DFT results

| Crystal | Space group | System | Functional | Remark | Result | experiment |
|---|---|---|---|---|---|---|
| Ni2BC | P2_1/m | - | RPA@r2SCAN | - | energy per atom referenced to the Amm2 atomic arrangement 54.44 meV/atom | - |
| TiRh | P4/mmm | -1.5% [001] uniaxial strain | r²SCAN | - | a-axis lattice constant 2.970 Å; lattice constant c 3.342 Å; theoretical density 8.492 g cm⁻³; average nearest-neighbor distance 2.684 Å; shortest Rh–neighbor distance in the first coordination shell 2.684 Å; distance from Rh to its farthest first-shell neighbor 2.970 Å | unstrained TiRh (phase not stated): density = 8.31 g/cm³; unstrained TiRh (tetragonally distorted CsCl type, P4/mmm): a = 2.95, c = 3.36 Å |
| ZrVS3Se | Pm | -1.5% [010] uniaxial strain | HISS | doubtful: the run may have ended in a false, metastable or unconverged electronic or spin state | largest atomic spin magnetic moment 1.726 μ_B | - |
| Li3TeS3F | R3m | - | HSE | - | formation energy from the elements -1.30 eV/atom | - |
| Zr5Mo2 | I4/mmm | - | PET-OMat-S (machine-learned potential) | - | Hill shear modulus 42.54 GPa; Young's modulus E in the Hill approximation 112.7 GPa; elastic stiffness coefficient c11 192.2 GPa; elastic stiffness coefficient c12 74.00 GPa; elastic stiffness coefficient c13 76.83 GPa; elastic stiffness coefficient c33 136.7 GPa | - |
| BaSrAgAs | F-43m | - | GGA-PBEsol | - | wavenumber of the lowest-lying optical phonon at the Brillouin zone centre (negative if imaginary) 72.89 cm-1; strong optical absorption onset E_onset at 10 μm⁻¹ 0.566 eV; reflectance at 589 nm 38.27 %; refractive index n (λ = 589 nm) 3.833; imaginary refractive index (589 nm) 1.215; refractive index n (λ = 193 nm) 0.868 | - |
| wurtzite InAs | P6_3mc | - | SCAN+rVV10 | - | volume 28.0 Å^3/atom | InAs (F-43m): volume = 27.79 Å³/atom (diffraction) |
| Au4Ga4TeSe7 | Pm | - | LDA | - | calculated smallest direct gap 1.013 eV | - |
| ScCr2Si2 | I4/mmm | - | r2SCAN+SOC | not the ground state | density of states N(E) averaged over approximately EF ± 0.2 eV 0.726 states/eV per atom; largest atomic spin magnetic moment 0.838 μ_B; highest atom-resolved orbital moment mL in absolute value 0.003 μ_B | - |
| CoNiSn | P-62m | - | HSE | - | volume 13.6 Å^3/atom | CoNiSn (P63/mmc): volume = 12.76 Å³/atom (diffraction) |
| Mg2SiS4 | P-3m1 | +1% uniaxial strain along [11-20] | HSE | - | calculated smallest direct gap 3.338 eV; strain energy Es 0.064 meV/atom; σ_uniaxial (tensile > 0) 0.560 GPa | - |
| NpAl3 | Pm-3m | +4.5% strain along [110], no Poisson relaxation | HSE | not the ground state; doubtful; without LO-TO splitting | maximum zone-center phonon frequency (no LO-TO splitting) 272 cm-1 | - |
| LaRuSn | P4/nmm | - | optB88-vdW | doubtful: it includes the strain energy of another functional's geometry | formation energy from the elements -0.49 eV/atom | - |
| SrLa2Al2Ge4 | P1 | atomic ordering with P1 symmetry | r²SCAN | - | theoretical density 5.540 g cm⁻³; average nearest-neighbor distance 2.731 Å; a-axis lattice constant 6.363 Å; b 8.466 Å; lattice constant c 9.068 Å | - |
| Ni3CuInBi | P3m1 | - | PET-OMat-S (machine-learned potential) | - | formation energy from the elements 0.10 eV/atom | - |
| Na2AgPS4 | I-4 | - | LDA | - | formation energy from the elements -0.82 eV/atom | - |
| hcp Co | P63/mmc | -2.4% uniaxial strain along [1-100], other dimensions held | TM | - | magnetic moment per atom 1.59 μ_B/atom | unstrained Co (P63/mmc): saturation moment per atom = 1.7 μB (0 K) |
| AlB2-type HfB2 | - | - | r²SCAN | - | volume 9.9 Å^3/atom | volume = 9.90 Å³/atom (diffraction) |
| MnAu9Co2 | P4/mmm | - | GGA-PBEsol | - | theoretical density 16.96 g cm⁻³; average nearest-neighbor distance 2.788 Å; a-axis lattice constant 4.045 Å; lattice constant c 11.65 Å; mean Co-site bond distance (CN = 12) 2.811 Å | - |
| KLiZn3O4 | Cm | +0.5% (001) biaxial strain | r²SCAN | - | electron effective mass m* 0.32 m_e | - |
| CaLaPd2As2 | P-3m1 | -0.75% (0001) biaxial strain | SevenNet-l3i5 (machine-learned potential) | - | volume 22.0 Å^3/atom | - |
| ordered MgSe0.125Te0.875 | Fmm2 | - | GGA-PBEsol | - | volume 32.3 Å^3/atom | - |
| CoFe4Ni3 | C2 | - | r²SCAN | - | density of states N(E) averaged over approximately EF ± 0.2 eV 0.680 states/eV per atom; spin polarisation in the vicinity of the Fermi level -60.97 %; largest atomic spin magnetic moment 3.021 μ_B | - |
| InGaAl8As4P6 | Pm | -1.5% biaxial strain in the (001) plane | TASK | - | orientationally averaged effective hole mass (harmonic average) 0.372 m_e | - |